hybrid DFT (HSE06) predicts that rock-salt UAs (remark: doubtful) has a ΔH_f of -1.43 eV per atom. Experiment gives UAs (Fm-3m) a formation enthalpy of -234.3 kJ/mol (298.15 K, National Bureau of Standards selected thermochemical value). PET-MAD-S 1.6 (machine-learned potential) gives Ba3Ga2Ge2 (Immm) a Hill-averaged shear modulus G_H of 23.90 GPa, a polycrystalline Young's modulus (Hill) of 59.01 GPa, a Poisson's ratio from the Hill-averaged bulk and shear moduli of 0.235, a longitudinal sound velocity v_l (polycrystalline) of 3.605 km/s, a S-wave velocity of the polycrystalline material of 2.123 km/s and an elastic Debye temperature θ_D of 222.6 K.